Computed values

We ran PBE on Ni4GeSi in P-6m2 and found that its a is 3.970 angstrom, its c lattice constant is 5.049 angstrom, its volumetric mass density is 8.084 g cm⁻³, its average nearest-neighbour interatomic distance is 2.354 angstrom, its distance from germanium to the closest atom in its first coordination shell is 2.292 angstrom and its longest Ge–neighbour distance in the first coordination sphere is 2.628 angstrom.
Experiment gives ErVO4 (I41/amd) a highest zone-centre phonon of 890 cm⁻¹ (Raman). We ran PET-OMat-S (machine-learned potential) on erbium orthovanadate (ErVO4) in I-4m2 (remark: without LO-TO splitting) and found that its highest optical phonon frequency at Γ is 680 cm^-1.
We ran PBEsol on GdLaO3 in P3m1 (remark: doubtful) and found that its conduction-band effective mass is 5.39 m₀.
We ran r2SCAN on Zn2SSe in P3m1 (-3.6% (0001) biaxial strain) and found that its directionally averaged hole effective mass (harmonic mean) is 0.419 m₀ and its direction-averaged in-plane stress σip (positive for tension) is -5.915 GPa.
We ran MACE-MPA-0 (machine-learned potential) on cubic perovskite CsCaBr3 in Pm-3m (remark: without LO-TO splitting) and found that its highest optical phonon frequency at Γ is 175 cm^-1.
When tetragonal chalcocite (copper(I) sulfide) (uniaxial strain ε = -0.5% along [110]) is calculated with r2SCAN (remark: without LO-TO splitting), the highest optical phonon frequency at Γ is 325 cm^-1.
We ran MACE-MPA-0 (machine-learned potential) on LiMg2Ag in Fm-3m (uniaxial strain ε = +1.5% along [111]) and found that its mean atomic volume is 18.8 A^3/atom.
We ran PBE on Co3NiSi8 in Pm-3m (uniaxial strain ε = +0.8% along [001]) and found that its volumetric mass density is 4.894 g cm⁻³, its average nearest-neighbour interatomic distance is 2.327 angstrom, its distance from cobalt to the closest atom in its first coordination shell is 2.325 angstrom, its longest Co–neighbour distance in the first coordination sphere is 2.326 angstrom and its average lateral strain is -0.326 %.
We ran LDA on Ga8Se5S3 in Pm (remark: doubtful: it includes the strain energy of another functional's geometry) and found that its ΔHf is -0.65 eV per atom.
When a two-dimensional crystal of Bi3SbSe6 (+2% in-plane uniaxial strain perpendicular to the shortest lattice vector, other dimensions fixed) is calculated with PBE, the VBM depth below vacuum is 5.55 eV.
As measured, SiC (cubic, F-43m) has a smallest direct gap of 6.0 eV (300 K). When wurtzite silicon carbide (initialized in the wurtzite phase) is calculated with PBEsol+D3(BJ), the computed minimum vertical band gap is 3.869 eV.
When InNaO in P4/mmm is calculated with PBE, the mean atomic volume is 17.6 A^3/atom.
We ran HSE06 on a sheet of HfZrSn2S8 and found that its computed minimum vertical band gap is 2.412 eV.
Experimentally, unstrained MnAu (phase not stated) has a band gap of 0 eV (metallic, no gap). We ran PBEsol on MnAu in C2/m (-1.5% (100) biaxial strain) and found that its computed electronic band gap is 0.00 eV.
When B2 nickel monoaluminide in Pm-3m is calculated with RPBE, the DOS within ~0.2 eV of EF is 0.434 states/eV per atom and the average vF is 7.148 10⁵ m/s.
When Tl2BiSbTe4 in C2/m is calculated with PBEsol, the a is 15.59 angstrom, the unit cell dimension b is 4.458 angstrom, the c lattice constant is 7.723 angstrom, the volumetric mass density is 7.842 g cm⁻³, the average nearest-neighbour interatomic distance is 3.143 angstrom and the conventional unit cell angle β is 99.48 deg.
When a two-dimensional crystal of indium monosulfide (InS) (with the lattice vectors of InSe) is calculated with WC, the E_vac − E_CBM is 4.84 eV.
When TeMoO6 in P4/mmm (under 1.5 GPa pressure) is calculated with MS2 (remark: doubtful: the average over energy may be far from the value at the Fermi level itself, and can even change the other way), the DOS within ~0.2 eV of EF is 0.062 states/eV per atom.
We ran PBE on GeSi2 in Cm (uniaxial strain ε = +2% along [100]) and found that its computed minimum vertical band gap is 0.478 eV.
We ran r2SCAN on MoCo in P4/mmm and found that its DOS within ~0.2 eV of EF is 0.756 states/eV per atom, its electron spin polarization in an energy window around EF is -25.16 % and its largest single-site spin moment (m_max) is 2.039 Bohr magnetons.
When VRu2TaO8 in Cmm2 is calculated with SevenNet-0 (machine-learned potential), the Voigt–Reuss–Hill shear modulus is 61.33 GPa, the polycrystalline Young's modulus (Hill) is 167.5 GPa, the ν_VRH is 0.365, the longitudinal sound speed in the polycrystalline material is 6.439 km/s, the speed of sound (shear waves, polycrystal) is 2.965 km/s and the Debye temperature derived from elastic moduli is 445.2 K.
We ran GW (G0W0@PBE) on MoSeTe in P-3m1 and found that its computed minimum vertical band gap is 1.534 eV.
We ran r2SCAN+rVV10 on InB2Sb3 in Fmm2 and found that its volumetric mass density is 5.385 g cm⁻³, its average nearest-neighbour interatomic distance is 2.238 angstrom, its a is 7.330 angstrom, its unit cell dimension b is 12.19 angstrom, its c lattice constant is 6.926 angstrom and its Sb-site bond length averaged over the 2 nearest neighbours is 2.163 angstrom.
When Ga2AlNAs2 in I-4m2 is calculated with r2SCAN, the ΔHf is -0.31 eV per atom.